DFT results

r2SCAN+rVV10 run on wurtzite indium bismuthide finished: volume = 38 Å³ per atom [observed: InBi (P4/nmm): volume = 29.88 Å³/atom (diffraction)]